Computed values

G0W0 and the Bethe-Salpeter equation, for the lowest exciton, which may be dark or indirect predicts that Tl4Nb2S11 (P-1) (on the r2SCAN+rVV10 structure) has a computed optical (excitonic) gap of 1.81 eV.
SCAN predicts that Ba2YInTe5 (Cmc21) has a mean atomic volume of 37.0 Å^3/atom. In experiments on it, the volume is 35.49 Å³/atom (153 K, diffraction).
rVV10 predicts that orthorhombic GdAlO3 has an orientation-averaged shear modulus G of 108 GPa, an effective isotropic Young modulus Y of 272 GPa, a ν (polycrystalline) of 0.255, an elastic stiffness coefficient c11 of 275 GPa, an elastic stiffness coefficient c12 of 119 GPa and an elastic stiffness coefficient c13 of 111 GPa. Experiment gives it a shear modulus of 120 GPa (perovskite, isotropic aggregate value).
LAK gives cubic Laves phase CaAl2 a bulk modulus B_0 of 66 GPa. Experiment gives it a bulk modulus of 47 GPa.
r²SCAN gives Ga2SnGeS6 (Fdd2) a lattice parameter along the a axis of 7.219 Å, a unit-cell edge length b of 45.662 Å and a lattice parameter c of 11.851 Å. Experiment gives it a = 7.229, b = 45.366, c = 11.607 Å (298 K, diffraction, on the paper's own axes).
LAK gives Ru2Ge3 (P-4c2) a computed band gap of 0.49 eV. Experimentally, it has a band gap of 0.34 eV (tetragonal high-temperature phase, high-temperature phase, gap derived from resistivity, resistivity vs temperature).
vdW-DF3-opt2 predicts that rocksalt NbC has a ΔH_f of -0.63 eV per atom. As measured, NbC (Fm-3m) has a formation enthalpy of -33.7 kcal/mol (B1, 298 K).
BLYP predicts that Li2B4O7 (I41cd) has a ΔH_f of -2.54 eV per atom. When Li2B4O7 (I41cd) is measured, the formation enthalpy is -2.68 eV/atom (298 K).
GGA-PBEsol gives Er2CdS4 (Fd-3m) a mean atomic volume of 24.1 Å^3/atom. In experiments on Er2CdS4 (Fd-3m), the volume is 24.42 Å³/atom (diffraction).
RPBE predicts that orthorhombic LaGaO3 (Pnma) has a computed lowest direct bandgap of 3.24 eV. When it is measured, the band gap is 4.4 eV (orthorhombic perovskite).
rVV10 gives DyAs (Fm-3m) a mean atomic volume of 25.1 Å^3/atom. Experimentally, it has a volume of 24.14 Å³/atom (diffraction).
r2SCAN+D4 predicts that cubic V3Si has an orientation-averaged shear modulus G of 88.3 GPa, an effective isotropic Young modulus Y of 232 GPa, a ν (polycrystalline) of 0.315, an elastic stiffness coefficient c11 of 343 GPa, an elastic stiffness coefficient c12 of 143 GPa and an elastic stiffness coefficient c13 of 143 GPa. When it is measured, the Young's modulus is 213 GPa (ultrasonic), the Poisson's ratio is 0.298, the C11 is 233.6 GPa (A15, single crystal, 77 K) and the C12 is 151 GPa (A15, single crystal, 77 K).
PBE+D3 predicts that scheelite-type BaMoO4 (I41/a) has an elastic stiffness coefficient c33 of 82.6 GPa, an elastic stiffness coefficient c44 of 27.6 GPa and an elastic stiffness coefficient c66 of 32.4 GPa.
HSE06+D3 predicts that BaLa2ZnO5 (I4/mcm) has a computed lowest direct bandgap of 4.93 eV.
r2SCAN0 predicts that rhombohedral B4C has a computed band gap of 3.41 eV. As measured, it has a band gap of 2.09 eV (boron carbide, exact stoichiometry not stated; later revised value).
r2SCAN+D4 predicts that Sr(N3)2 (Fddd) has a mean atomic volume of 14.9 Å^3/atom.
LAK gives ZnAs (Pbca) a lattice parameter along the a axis of 5.785 Å, a unit-cell edge length b of 7.361 Å and a lattice parameter c of 7.740 Å. As measured, it has a = 5.661, b = 7.277, c = 7.56 Å (100 K, diffraction, on the paper's own axes).
optB86b-vdW gives W5B21 (P63/m) (remark: in the model cell's axes, which needn't be the real crystal's) an elastic stiffness coefficient c11 of 608 GPa, an elastic stiffness coefficient c12 of 111 GPa, an elastic stiffness coefficient c13 of 149 GPa, an elastic stiffness coefficient c33 of 530 GPa, an elastic stiffness coefficient c44 of 258 GPa and an elastic stiffness coefficient c66 of 248 GPa.
PBE0 predicts that full-Heusler Mn2VGa has a Mn spin magnetic moment m_s of 3.94 Bohr magnetons and a V spin magnetic moment m_s of 2.48 Bohr magnetons. In experiments on it, the ordered moment is -1.28 μB (for Mn, 295 K, neutron diffraction at room temperature) and the ordered moment is 0.71 μB (for V, 295 K, neutron diffraction at room temperature).
vdW-DF-cx gives B1 CrN a ΔH_f of -0.65 eV per atom. In the lab, CrN (Fm-3m) shows a formation enthalpy of -123.1 kJ/mol (298 K).
PET-OMat (a learned potential that was trained on PBE), at its own relaxed structure and not DFT's gives rutile PbO2 a mean atomic volume of 14.8 Å^3/atom. Experimentally, it has a volume of 13.87 Å³/atom (diffraction).
RPBE gives ZnSb2O6 (P42/mnm) a ΔH_f of -1.19 eV per atom.
GGA-PBEsol gives YVO4 (I41/amd) a lattice parameter c of 6.240 Å. Experimentally, it has a = 7.123, c = 6.291 Å (zircon).
SCAN predicts that Nb5Si3 (I4/mcm) has a lattice parameter along the a axis of 6.579 Å and a lattice parameter c of 11.861 Å. When it is measured, a = 10.08, c = 5.077 Å (β (T1)).
vdW-DF3-opt2 gives corundum-type Ti2O3 (R-3c) a net magnetization of 0.00 μ_B/atom.
revPBE+D3 predicts that V6O13 (C2/m) has a V spin magnetic moment m_s of 0.73 Bohr magnetons and an O spin magnetic moment m_s of 0.12 Bohr magnetons.
MS2 gives 2H-MoSe2 (P63/mmc) an elastic stiffness coefficient c33 of 11.8 GPa, an elastic stiffness coefficient c44 of 6.5 GPa and an elastic stiffness coefficient c66 of 66.3 GPa. As measured, MoSe2 (P63/mmc) has a C33 of 54.9 GPa (femtosecond pump-probe), a C44 of 18.8 GPa (single crystal, micro-Brillouin light scattering) and a C66 of 71 GPa (single crystal, micro-Brillouin light scattering).
SCAN gives KPb2Cl5 (P21/c) (remark: it relaxed far from the starting structure) a bulk modulus B_0 of 25 GPa.
vdW-DF-cx gives Ba2SmInSe5 (Cmc21) a mean atomic volume of 29.4 Å^3/atom. Experiment gives it a volume of 29.67 Å³/atom (153 K, diffraction).
BLYP predicts that TmPO4 (I41/amd) has a lattice parameter along the a axis of 6.938 Å and a lattice parameter c of 6.046 Å. In experiments on TmPO4 (I41/amd), a = 6.83, c = 5.98 Å (xenotime, single crystal, single-crystal X-ray diffraction).
revPBE predicts that rocksalt TaN has a lattice parameter along the a axis of 4.432 Å. Experimentally, TaN (Fm-3m) has a = 4.336 Å (δ, fcc).
revPBE+D3 gives orthorhombic CsPbBr3 (Pnma) an orientation-averaged shear modulus G of 5.99 GPa, an effective isotropic Young modulus Y of 16.1 GPa, a ν (polycrystalline) of 0.342, an elastic stiffness coefficient c11 of 24.5 GPa, an elastic stiffness coefficient c12 of 12.8 GPa and an elastic stiffness coefficient c13 of 14.9 GPa. In experiments on CsPbBr3 (Pnma), the Young's modulus is 15.8 GPa.